Simulation summary

Crystal	Symmetry	Case	observed	Functional	Remark	Result
Ag4Sb	C2/m	-	-	DFT (PBEsol)	-	formation energy from the elements 0.0 eV/atom
CoNi5Si3	Amm2	-	-	BLYP	-	N(E) within ~0.2 eV of EF 0.476 states/eV per atom
YSO	P1	-	-	DFT (LDA)	-	hole effective mass (harmonic mean over directions) 1.572 m₀
As2SeTe2	R-3m	-	As2SeTe2 (amorphous): optical gap 1.2 eV (absorption gap extrapolated to 0 K)	hybrid DFT (HSE06)	-	computed band gap Eg 0.8 eV
In7P4Sb3	R3m	-	-	DFT (r2SCAN)	-	density 5.177 g/cc; mean nearest-neighbour distance 2.626 Å; cell length a 4.369 Å; c-axis length 75.25 Å; average distance from the In site to its 4 nearest neighbors 2.683 Å
L12 CoPt3	-	-	ordered moment 1.64 μB (for Co, polarized neutron diffraction)	DFT (r2SCAN)	-	N(E) within ~0.2 eV of EF 0.795 states/eV per atom; Fermi velocity averaged over the Fermi surface 4.240 10⁵ m/s; degree of spin polarisation around EF -16.95 %; max. atomic spin moment ms 2.208 Bohr magnetons
NaNbO3	Pm-3m	at 8 GPa	-	hybrid DFT (HSE06)	doubtful	lowest zone-center optical phonon frequency (negative if imaginary) -167.2 cm⁻¹
In2AlGa3Se6	P-1	P-1 order with 40% unlike pairs	-	r²SCAN+D3(BJ)	doubtful: it includes the strain energy of another functional's geometry	formation energy from the elements -0.7 eV/atom
HfMnRhNi	F-43m	-	-	DFT (LDA)	-	N(E) within ~0.2 eV of EF 0.863 states/eV per atom; Fermi velocity averaged over the Fermi surface 3.517 10⁵ m/s; degree of spin polarisation around EF -17.11 %; max. atomic spin moment ms 3.585 Bohr magnetons
C4H8N10O8	P-1	-1.5% (001) biaxial strain	-	r²SCAN+D3(BJ)	doubtful	hole effective mass (harmonic mean over directions) 7.398 m₀
In4Al2NAs5	P3m1	-1% (0001) biaxial strain	-	hybrid DFT (HSE06)	-	computed band gap Eg 0.0 eV
MgCd3Zn2O6	Cm	-	-	optB88-vdW	-	hole effective mass (harmonic mean over directions) 0.341 m₀